SnGe2SeTe2 in Cm, (010) surface, 6.3 Å film by DFT-PBEsol => valence band maximum below the vacuum level 4.6 eV
PuOF in P4/nmm, no. 129, (100) slab, 7.8 Å film by r2SCAN+SOC => valence band maximum below the vacuum level 2.0 eV
SrGeN₂ in P2₁/c, no. 14, (001) slab, 13.1 Å film by DFT-PBEsol => valence band maximum below the vacuum level 3.3 eV
post-perovskite CaSnO₃, (110) slab, 6.0 Å film by DFT-PBEsol => valence band maximum below the vacuum level 5.1 eV; vs experiment: CaSnO3 (Pnma): ionisation energy 8.305 eV (film, 12 nm, in situ UPS)
HfSn₂Se₆ in P3̄1m, no. 162, 2D sheet, 3 layers by DFT (LDA) => valence band maximum below the vacuum level 6.2 eV
MgZnO₂ in P4̄m2, no. 115, (100) slab, 14.6 Å film by HISS => valence band maximum below the vacuum level 7.2 eV
MnNiF₆ in R3̄, no. 148, (112̄0) slab, 4.9 Å film by DFT-HSE06 => valence band maximum below the vacuum level 9.9 eV
LiCN₄H₂O, 2D sheet by DFT-PBEsol => valence band maximum below the vacuum level 5.9 eV
KLiS, slab model of the (100) surface, about 13 Å thick, with Rb for the outermost K by DFT-r2SCAN => valence band maximum below the vacuum level 3.9 eV
In₂TeS in Pmn2₁, no. 31, (110) slab, 9.4 Å film by DFT-r2SCAN => valence band maximum below the vacuum level 5.5 eV
PtSSe in C2/m, no. 12, 2D sheet, 1 layer by DFT (LDA) => valence band maximum below the vacuum level 6.1 eV
HgSe in Pmmn, no. 59, (100) slab, 8.7 Å film by DFT-HSE06 => valence band maximum below the vacuum level 6.0 eV; vs experiment: HgSe (F-43m): ionisation energy 5.8 eV (photoelectric threshold)
3R-WS₂, 2D sheet, 2 layers by HSE06+D3(BJ) (remark: doubtful) => valence band maximum below the vacuum level 5.7 eV; vs experiment: WS2 (R3m): ionisation energy 5.74 eV (film, 1 layer)
CsSnF₂Br in Cm, no. 8, (010) slab, 10.7 Å film by DFT-PBEsol => valence band maximum below the vacuum level 5.6 eV
MgCd₃Zn₂S₆ in P31m, no. 157, (101̄0) slab, 6.0 Å film by DFT-HSE06 => valence band maximum below the vacuum level 6.9 eV
HgZn4S2Te3 in Cm, (010) surface, 8.3 Å film by DFT-PBEsol => valence band maximum below the vacuum level 5.4 eV
CsTiSeS₂ in P1̄, no. 2, (110) slab, 13.7 Å film by DFT-HSE06 => valence band maximum below the vacuum level 4.5 eV
Al₂GaP₂As in Imm2, no. 44, (010) slab, 3.9 Å film by HSE06@PBE => valence band maximum below the vacuum level 6.1 eV
BaMoO₄ in P2₁/m, no. 11, (100) slab, 13.8 Å film by DFT (LDA) => valence band maximum below the vacuum level 6.5 eV
Ba₂CaAg₂S₄ in C2/m, no. 12, (010) slab, 8.1 Å film by SOGGA => valence band maximum below the vacuum level 3.9 eV
ZrPt₂S₆ in C2/m, no. 12, 2D sheet, 1 layer by HSE06+D3 => valence band maximum below the vacuum level 6.7 eV
W₂Mo₃S₁₀ in Cm, no. 8, 2D sheet, 2 layers by rVV10 (remark: doubtful) => valence band maximum below the vacuum level 5.6 eV
Po₃Bi₂ in R3̄m, no. 166, 2D sheet, 1 layer by rev-vdW-DF2 => valence band maximum below the vacuum level 5.1 eV
LaCuS₂ in P3m1, no. 156, (112̄0) slab, 12.1 Å film by DFT-PBEsol => valence band maximum below the vacuum level 4.0 eV
MgCdSSe in Pmc21, (010) surface, 21.5 Å film by DFT-PBEsol => valence band maximum below the vacuum level 6.1 eV
CsHSe in R3m, (11-20) surface, 11.2 Å film by sX-LDA => valence band maximum below the vacuum level 4.9 eV
BaSe₂O₅ in C2/c, no. 15, 2D sheet, 2 layers by HSE06+D3 => valence band maximum below the vacuum level 7.1 eV
BeTl₂GeTe₄ in I4̄2m, no. 121, (001) slab, 16.4 Å film by DFT (LDA) => valence band maximum below the vacuum level 4.9 eV
Bi5SbS3Te6 in Cm, sheet, 1 layer by HSE06+D3(BJ) (remark: doubtful) => valence band maximum below the vacuum level 5.5 eV
Ra₂TeH₂, slab model of the (101) surface, about 8 Å thick (on the ordered crystal's own axes), with I for the outermost H by DFT-PBEsol => valence band maximum below the vacuum level 4.2 eV
Mg8SiSn3 in Pm-3m, (111) surface, 7.7 Å film by DFT-HSE06 => valence band maximum below the vacuum level 3.7 eV
wolframite-type FeMoO₄, (001) slab, 7.3 Å film by DFT-r2SCAN => valence band maximum below the vacuum level 5.9 eV